{"compound": "Ca3SnF2", "space_group": "Cmcm", "system": "at 0.5 GPa", "method": "hybrid DFT (HSE06)", "mean atomic volume [A^3/atom]": 22.9}
{"compound": "Ti2Pd2GaSb", "space_group": "Ama2", "system": "at 2.5 GPa", "method": "hybrid DFT (HSE06)", "mean atomic volume [A^3/atom]": 18.0}
{"compound": "MgCdTe2", "space_group": "R3m", "method": "DFT (LDA)", "mean atomic volume [A^3/atom]": 33.3}
{"compound": "Ge7Si", "space_group": "Cm", "system": "uniaxial strain ∥ [100]: +1.5%", "method": "GFN1-xTB (tight binding)", "mean atomic volume [A^3/atom]": 24.2}
{"compound": "MoSiC2", "space_group": "P-4m2", "system": "at 2.5 GPa", "method": "AM05", "mean atomic volume [A^3/atom]": 11.5}
{"compound": "CdZnTe2", "space_group": "R3m", "system": "under biaxial strain of -3% in the (0001) plane", "method": "DFT-PBEsol", "mean atomic volume [A^3/atom]": 29.6}
{"compound": "Pb4GeS2Se3", "space_group": "R-3m", "method": "optB88-vdW", "mean atomic volume [A^3/atom]": 28.3}
{"compound": "C6H8N2O2", "space_group": "P2_1/c", "system": "under biaxial strain of +1.2% in the (001) plane", "method": "HSE06+D3(BJ)", "mean atomic volume [A^3/atom]": 8.8, "expt.": "unstrained C6H8N2O2 (P21/c): volume = 8.64 Å³/atom (173 K, diffraction)"}
{"compound": "Mg2Sc6O", "space_group": "Fm-3m", "system": "at 1.5 GPa", "method": "DFT (r2SCAN)", "mean atomic volume [A^3/atom]": 20.5}
{"compound": "Al3As2Sb", "space_group": "P-3m1", "method": "PET-OMat-S (machine-learned potential)", "mean atomic volume [A^3/atom]": 20.4}
{"compound": "Co4Cu3Pd", "space_group": "P-6m2", "method": "DFT-PBEsol", "mean atomic volume [A^3/atom]": 11.4}
{"compound": "Ti2FeF9", "space_group": "P-3m1", "method": "DFT (LDA)", "mean atomic volume [A^3/atom]": 13.9}
{"compound": "Ge2S3H2", "space_group": "R-3", "method": "SevenNet-l3i5+D3(BJ) (machine-learned potential)", "remark": "doubtful: it relaxed to a cell whose proportions differ from the given one's by over 8%", "mean atomic volume [A^3/atom]": 19.8}
{"compound": "Cs4IrS4", "space_group": "C2/m", "method": "PET-OMat-S+D3(BJ) (machine-learned potential)", "remark": "not the ground state", "mean atomic volume [A^3/atom]": 34.9}
{"compound": "hexagonal La2O2S", "system": "under biaxial strain of +4.5% in the (0001) plane", "method": "DFT (LDA)", "mean atomic volume [A^3/atom]": 19.9, "expt.": "unstrained La2O2S (P-3m1): volume = 19.70 Å³/atom (diffraction)"}
{"compound": "Kr", "space_group": "R-3m", "system": "at 8 GPa", "method": "SevenNet-l3i5+D3(BJ) (machine-learned potential)", "mean atomic volume [A^3/atom]": 33.2}